{"formula": "Ca6I10Pt", "sg": "P-1", "xc": "DFT-HSE06", "theoretical least direct gap [eV]": 3.16}
{"formula": "As2K6TeZn", "sg": "R-3m", "xc": "r2SCAN+rVV10", "magnetic moment [μB/atom]": 0.00}
{"formula": "Al3Y2Zn", "sg": "Fmmm", "xc": "RPBE", "adsorption energy of O by RPBE [eV]": -2.09}
{"formula": "CdLi2O4Si", "sg": "I-42m", "xc": "DFT-r2SCAN", "formation energy [eV/atom]": -2.38}
{"formula": "As2GeO7", "sg": "Pnn2", "xc": "r2SCAN+rVV10, averaged at 300 K", "mean hole mass [mₑ]": 7.75}
{"formula": "Lu2Se4Zn", "sg": "Fd-3m", "case": "(210) face", "xc": "DFT-r2SCAN", "surface energy [J/m2]": 0.71}
{"formula": "Al16Hf16HgNi31", "sg": "Cm", "xc": "DFT-r2SCAN", "density [g/cm³]": 9.87, "energy above competing phases [meV/atom]": 43, "cohesive energy [eV/atom]": 5.35, "states at Fermi level [per eV per atom]": 0.66}
{"formula": "InAl4N5", "sg": "Cmc21", "xc": "HSEsol", "theoretical least direct gap [eV]": 4.23, "theoretical band gap with spin-orbit coupling [eV]": 4.23, "density [g/cm³]": 4.39, "energy above competing phases [meV/atom]": 21, "experimental value": "Al0.8In0.2N (alloy, P63mc): band gap = 4.24 eV (film, along c, 300 K, spectroscopic ellipsometry)"}
{"formula": "B3Co2Fe3", "sg": "I-42m", "case": "(001) face", "xc": "DFT-r2SCAN", "work function [eV]": 4.94}
{"formula": "scheelite-type sodium rhenate(VII)", "xc": "r2SCAN+rVV10", "formation energy [eV/atom]": -2.00, "experimental value": "formation enthalpy = -1042 kJ/mol (298.15 K)"}
{"formula": "Cl2FGa", "sg": "Immm", "xc": "DFT-r2SCAN", "formation energy [eV/atom]": -1.81}
{"formula": "Mo6O16Tl2Zn3", "sg": "R-3m", "xc": "DFT-r2SCAN", "theoretical band gap [eV]": 1.61}
{"formula": "AgAlSe4Sn", "sg": "Imma", "xc": "DFT-HSE06", "theoretical band gap [eV]": 0.67, "experimental value": "AgAlSe4Sn (tetragonal): band gap = 1.85 eV"}
{"formula": "Ce3EuGdRb7S12", "sg": "P2", "case": "(131) face", "xc": "r2SCAN+rVV10", "surface energy [J/m2]": 0.45}
{"formula": "Ni5Pd4", "sg": "C2/m", "xc": "DFT-r2SCAN", "shear modulus [GPa]": 65, "Young's modulus [GPa]": 173}
{"formula": "AgGaK3Mg4S9Se3Y3", "sg": "P3", "xc": "DFT-r2SCAN", "formation energy [eV/atom]": -1.71}
{"formula": "Nb2O8RbTa", "sg": "P2/c", "xc": "DD-RSH-CAM", "theoretical band gap by DD-RSH-CAM [eV]": 6.45}
{"formula": "CoFe3O8Zn2", "sg": "R-3m", "xc": "r2SCAN+U", "shear modulus [GPa]": 61, "Young's modulus [GPa]": 165}
{"formula": "PdXe35", "sg": "P-6m2", "xc": "rev-vdW-DF2", "magnetic moment [μB/atom]": 0.00}
{"formula": "CoPt2Zn", "sg": "P4/mmm", "case": "(111) face", "xc": "DFT-r2SCAN", "adsorption energy of whole O2 in r2SCAN [eV]": -1.24}
{"formula": "Cu5KS3", "sg": "Cmcm", "xc": "DFT-r2SCAN", "density [g/cm³]": 4.65, "energy above competing phases [meV/atom]": 38, "cohesive energy [eV/atom]": 3.67}
{"formula": "B10N4O9", "sg": "P-62m", "xc": "a fit to the RPA's screening (on r2SCAN's bands)", "inverse range of the screening [Å⁻¹]": 1.30}
{"formula": "As12CrInRh2Ru", "sg": "P-1", "xc": "DFT-r2SCAN", "formation energy [eV/atom]": -0.35}
{"formula": "CuGe6Te7", "sg": "R-3", "case": "(0001) face", "xc": "r2SCAN+rVV10", "surface energy [J/m2]": 0.16}